- manganous sulfide (I-4m2), -2% biaxial strain in the (001) plane: DFT (PBE) maximum atom-resolved spin moment 3.833 μ_B, E_strain 3.112 meV per atom, mean in-plane normal stress in the tension-positive convention -1.225 GPa; vs observed: unstrained MnS (α, Fm-3m): ordered moment 5 μB (for Mn, low temperature, neutron diffraction)
- ZrGeO4 (P-4m2): rigid-ion Morse (force field) volume 10.9 Å^3/atom; vs observed: ZrGeO4 (I41/a): volume 10.41 Å³/atom (diffraction)
- HfSiC2 (R3m), +1% biaxial strain in the (0001) plane: DFT (PBEsol) a 3.314 Å, unit-cell edge length c 16.59 Å, theoretical density 7.278 g/cm3, average nearest-neighbor distance 1.969 Å, shortest Hf–neighbor distance in the first coordination shell 2.100 Å, longest Hf–X distance (X = first-shell neighbor) 2.201 Å
- ZrTiSiGe (Pm), -1.6% uniaxial strain along [010]: r2SCAN meta-GGA near-Fermi-level density of states (DOS, window half-width ≈ 0.4 eV) 0.372 states/eV per atom
- lanthanum sesquioxide (P-3m1), +2.4% biaxial strain in the (10-10) plane, other dimensions held: DFT-LDA (remark: without LO-TO splitting) highest-frequency Γ mode without LO–TO splitting 431 cm-1; vs observed: unstrained La2O3 (P-3m1): highest zone-centre phonon 408 cm⁻¹ (single crystal, Raman spectroscopy)
- FeTa2O6 (P42/mnm), no spin: PBEsol+U computed VBM–CBM gap 1.37 eV
- BaCoF4 (Cmc21): PBE+U volume 15.6 Å^3/atom; vs observed: volume 15.02 Å³/atom (diffraction)
- Ti2Mo2SeTe7 (P3m1): DFT-LDA (remark: doubtful: it includes the strain energy of another functional's geometry) formation energy -0.49 eV/atom
- InGaSbBi (R3m), +3% biaxial strain in the (10-10) plane, other dimensions held: PET-MAD-S 1.6 (machine-learned potential) E_strain 16.64 meV per atom, mean in-plane normal stress in the tension-positive convention 2.534 GPa
- Ba2ZrPbO6 (P4/mmm): DFT (PBE) computed minimum direct band gap 0.925 eV
- Al2B3N5 (R3m): HSEsol computed minimum direct band gap 5.102 eV
- Al5NP3As (Imm2): r2SCAN+D3(BJ) volume 18.2 Å^3/atom
- hcp elemental lithium: r2SCAN meta-GGA near-Fermi-level density of states (DOS, window half-width ≈ 0.2 eV) 0.454 states/eV per atom
- Fe2Mo (P63/mmc): r2SCAN+rVV10 (remark: doubtful: it includes the strain energy of another functional's geometry) formation energy 0.23 eV/atom
- ordered InSe0.5S0.5 (P-6m2): revPBE+D3(BJ) hole conductivity effective mass (directional harmonic mean) 0.181 m0
- zirconium monosilicide (P63/mmc): DFT (PBEsol) (remark: doubtful) near-Fermi-level density of states (DOS, window half-width ≈ 0.2 eV) 0.199 states/eV per atom
- mercury(II) sulfide (P3121), at 4 GPa: DFT-LDA near-Fermi-level density of states (DOS, window half-width ≈ 0.2 eV) 0.394 states/eV per atom
- InGa3As2Sb2 (Amm2), +4.5% biaxial strain in the (010) plane: PET-OMat-S (machine-learned potential) E_strain 33.52 meV per atom, mean in-plane normal stress in the tension-positive convention 3.907 GPa
- FePt3 (P4/mmm), +1% biaxial strain in the (001) plane: DFT (PBEsol) a 3.905 Å, unit-cell edge length c 3.779 Å, theoretical density 18.48 g/cm3, average nearest-neighbor distance 2.717 Å, shortest Fe–neighbor distance in the first coordination shell 2.717 Å, longest Fe–X distance (X = first-shell neighbor) 2.761 Å; vs observed: unstrained FePt3 (isoferroplatinum, Pm-3m): density 18.42 g/cm³ (calculated from X-ray cell)
- AlSe, sheet: HSE06@PBE computed VBM–CBM gap 2.32 eV
- K3SbS4 (Cmc21), +2% biaxial strain in the (001) plane: GLLB-SC computed VBM–CBM gap 4.26 eV
- Re3Co5 (Pmm2): PW91 near-Fermi-level density of states (DOS, window half-width ≈ 0.2 eV) 0.978 states/eV per atom, spin polarization near E_F -24.53 %, maximum atom-resolved spin moment 1.344 μ_B
- ThSbS (P4/nmm), on the lattice of ThSbSe: DFT (PBEsol) (remark: without LO-TO splitting) highest-frequency Γ mode without LO–TO splitting 228 cm-1
- PbSiGe2 (Pmm2): LAK computed VBM–CBM gap 0.00 eV
- CsOs2O6 (Fd-3m), +3% uniaxial strain along [001]: DFT (PBE) theoretical density 7.352 g/cm3, average nearest-neighbor distance 2.073 Å, shortest Cs–neighbor distance in the first coordination shell 3.179 Å, longest Cs–X distance (X = first-shell neighbor) 3.305 Å, average lateral strain -0.791 %
- Pt3Cd3Ga2 (Pmm2), +0.8% uniaxial strain along [001]: DFT (PBE) average lateral strain -0.257 %
- CaFCl (P4/nmm), +0.75% biaxial strain in the (001) plane: DFT-LDA a 3.808 Å, unit-cell edge length c 6.572 Å, theoretical density 3.294 g/cm3, average nearest-neighbor distance 2.498 Å, shortest F–neighbor distance in the first coordination shell 2.301 Å, longest F–X distance (X = first-shell neighbor) 2.301 Å; vs observed: unstrained CaFCl (P4/nmm): a = 3.894, c = 6.818 Å
- Co2PtNiSi4 (Pm), at 6 GPa: GFN1-xTB (tight binding) (remark: doubtful: it relaxed to a cell whose proportions differ from the given one's by over 8%) volume 12.9 Å^3/atom
- WHfCSi (R3m): PET-OMAD-S (machine-learned potential) (remark: doubtful: it relaxed to a cell whose proportions differ from the given one's by over 8%; without LO-TO splitting) highest-frequency Γ mode without LO–TO splitting 655 cm-1
- InGaSSe, 2D sheet: HSE06 hybrid DFT EA 4.34 eV
- BN (P-6m2), +1% biaxial strain in the (0001) plane: optB88-vdW (remark: without LO-TO splitting) highest-frequency Γ mode without LO–TO splitting 1307 cm-1; vs observed: unstrained BN (hexagonal, AA' stacking, P63/mmc): highest zone-centre phonon 1367 cm⁻¹ (infrared spectroscopy)
- Pb3Ge2Se5 (R-3m), at 1.5 GPa: DFT (PBE) volume 26.3 Å^3/atom